First-principles data

## pyrite-type platinum diarsenide
DFT-HSE06 results
unit-cell edge length a: 5.980 Å
observed: a = 5.968 Å (pyrite, 298 K, X-ray diffraction)

## β-gallium monosulfide in P63/mmc, #194
r2SCANh results
unit-cell edge length a: 3.589 Å
c lattice constant: 16.121 Å
observed: a = 3.59, c = 15.44 Å (α, hexagonal)

## A15 Mo3Al
r2SCAN-L results
unit-cell edge length a: 4.958 Å
observed: a = 4.95 Å (A15)

## triuranium silicide (U3Si) in I4/mcm, #140
LAK results
unit-cell edge length a: 6.287 Å
c lattice constant: 8.731 Å
observed: a = 6.033, c = 8.691 Å (tetragonal, X-ray diffraction)

## CsCdAuS2 in Cmme, #67
SCAN results
unit-cell edge length a: 6.690 Å
b-axis lattice constant: 14.031 Å
c lattice constant: 6.068 Å
observed: a = 6.583, b = 14.055, c = 6.037 Å (diffraction, on the paper's own axes)

## cubic barium metatitanate
DFT-PBE results
unit-cell edge length a: 4.018 Å
observed: a = 4.012 Å (cubic perovskite, cubic phase, stable above 393 K)

## MoPt2-type VPt2 in Immm
RPBE results
unit-cell edge length a: 2.758 Å
b-axis lattice constant: 3.842 Å
c lattice constant: 8.472 Å
observed: a = 2.73, b = 3.8, c = 8.323 Å (diffraction, on the paper's own axes)

## cubic barium metastannate
DFT-PBE results
unit-cell edge length a: 4.176 Å
observed: a = 4.112 Å (cubic perovskite)

## Ti2AlN MAX phase
r2SCAN+D4 results
unit-cell edge length a: 2.969 Å
c lattice constant: 13.582 Å
observed: a = 2.989, c = 13.614 Å (powder)

## bismuth copper selenium oxide (BiCuOSe) in P4/nmm, #129
DFT-HSE06 results
unit-cell edge length a: 3.916 Å
c lattice constant: 9.014 Å
observed: a = 3.927, c = 8.929 Å (ZrCuSiAs type)

## tetragonal Nb5Ge3
BEEF-vdW results
unit-cell edge length a: 10.231 Å
c lattice constant: 5.166 Å
observed: a = 10.148, c = 5.152 Å (α, Mo5Si3 type)

## BaTe4O9 in C2/c
r2SCAN+D4 results
unit-cell edge length a: 19.475 Å
b-axis lattice constant: 4.510 Å
c lattice constant: 23.194 Å
interaxial angle β: 113.12 °

## RhGa3 in P42/mnm
PBE0 results
unit-cell edge length a: 6.481 Å
c lattice constant: 6.558 Å
observed: a = 6.481, c = 6.527 Å (powder XRD)

## orthoferrite samarium ferrite in Pnma, #62
rVV10 results
unit-cell edge length a: 5.732 Å
b-axis lattice constant: 7.739 Å
c lattice constant: 5.416 Å
observed: a = 5.402, b = 5.591, c = 7.711 Å (orthorhombic perovskite, 300 K, Pbnm setting, powder XRD, on the paper's own axes)

## T′-Nd2CuO4 in I4/mmm
LAK results
unit-cell edge length a: 3.992 Å
c lattice constant: 12.387 Å
observed: a = 3.934 Å (T', single crystal)

## ThCr2Si2-type LaPd2As2
vdW-DF-cx results
unit-cell edge length a: 4.295 Å
c lattice constant: 10.348 Å

## α-tricadmium diphosphide
r2SCANh results
unit-cell edge length a: 8.777 Å
c lattice constant: 12.320 Å
observed: a = 8.764 Å (tetragonal)

## defect chalcopyrite HgIn2Te4
r2SCAN+rVV10 results
unit-cell edge length a: 6.284 Å
c lattice constant: 12.457 Å
observed: a = 6.18, c = 12.3 Å

## Cs2Ba3(P2O7)2 in P212121, #19
rev-vdW-DF2 results
unit-cell edge length a: 9.011 Å
b-axis lattice constant: 9.589 Å
c lattice constant: 18.771 Å
observed: a = 9.017, b = 9.606, c = 18.689 Å (296 K, diffraction, on the paper's own axes)

## Ba2V2Te2O11 in P21/m, #11
MS2 results
unit-cell edge length a: 7.522 Å
b-axis lattice constant: 7.666 Å
c lattice constant: 9.612 Å
interaxial angle β: 93.83 °

## barium nickel tungstate (Ba2NiWO6) in Fm-3m, #225
r2SCAN+rVV10 results
unit-cell edge length a: 8.039 Å
observed: a = 8.064 Å (diffraction)

## GdAgGe in P-62m
DFT-r2SCAN results
unit-cell edge length a: 7.190 Å
c lattice constant: 4.241 Å
observed: a = 7.154, c = 4.237 Å (single crystal, single-crystal X-ray diffraction)

## tetragonal strontium acetylide in I4/mmm, #139
DFT-r2SCAN results
unit-cell edge length a: 4.102 Å
observed: a = 4.121, c = 6.755 Å (tetragonal, CaC2 type)

## lanthanum copper oxyselenide (LaCuOSe) in P4/nmm, #129
HSEsol results
unit-cell edge length a: 4.020 Å
c lattice constant: 8.712 Å
observed: a = 4.067, c = 8.797 Å (powder, X-ray diffraction)

## trigonal strontium digermanide
r2SCAN-L results
unit-cell edge length a: 4.122 Å
c lattice constant: 5.170 Å
observed: a = 4.104, c = 5.165 Å (experimental value quoted from Evers et al.)

## aluminium nitride (AlN) in F-43m, #216
HSE06+D3 results
unit-cell edge length a: 4.332 Å
observed: a = 4.37 Å (zincblende)

## Heusler Rh2MnGe
r2SCAN+D4 results
unit-cell edge length a: 6.017 Å
observed: a = 6.04 Å (L2_1 Heusler, X-ray powder diffraction)

## AlB2-type MgB2 in P6/mmm
DFT (LDA) results
unit-cell edge length a: 3.035 Å
c lattice constant: 3.455 Å
observed: a = 3.086, c = 3.528 Å (powder XRD)

## D022 titanium trialuminide in I4/mmm, #139
rev-vdW-DF2 results
unit-cell edge length a: 3.831 Å
c lattice constant: 8.601 Å
observed: a = 3.849 Å (tetragonal)

## Ba4Au3Ge20 in Pm-3n
r2SCAN0 results
unit-cell edge length a: 10.779 Å
observed: a = 10.797 Å (clathrate type I, 298 K)

## cubic Laves phase LuAl2 in Fd-3m, #227
vdW-DF3-opt2 results
unit-cell edge length a: 7.699 Å
observed: a = 7.742 Å (powder XRD)

## mullite-type Bi2Fe4O9
vdW-DF-cx results
unit-cell edge length a: 7.912 Å
b-axis lattice constant: 8.451 Å
c lattice constant: 5.942 Å
observed: a = 7.94, b = 8.44, c = 6.01 Å (diffraction, on the paper's own axes)